Simulation summary

BiAlMg2O6 (R3), +0.8% isotropic strain within the (0001) plane by GGA-PBEsol → volume 11 Å³/atom
Al3Mo4W (I4/mcm) by r²SCAN → volume 15 Å³/atom
In2Au2Mg2Sr (R-3m) by PET-MAD-S 1.6 (machine-learned potential) → volume 24 Å³/atom
RhRuZrMg (P-42m) by r²SCAN → volume 16 Å³/atom
Hf2Zr4CoSn2 (Amm2) by HSE → volume 21 Å³/atom
NiAgAl3 (Cm) by r²SCAN → volume 15 Å³/atom
VSi4C4Sn (Cm) by SevenNet-0 (machine-learned potential) → volume 12 Å³/atom
PbZnTe2 (R3m), +2% biaxial strain in the (0001) plane by rVV10 → volume 36 Å³/atom
C18H4Cl4As4S4 (P-1), uniaxial strain ∥ [001]: -1.5% by rVV10 → volume 16 Å³/atom
Mn (P63/mmc), at 10 GPa, started as P63/mmc by MEAM (force field) → volume 12 Å³/atom; vs measured: Mn (I-43m) at ambient pressure: volume = 12.20 Å³/atom (diffraction)
CoRh3Sb4S4 (R3) by GGA-PBEsol → volume 18 Å³/atom
GaZnHf4N2 (P-6m2), uniaxial strain ∥ [11-20]: +1% by PET-OMAD-S (machine-learned potential) → volume 15 Å³/atom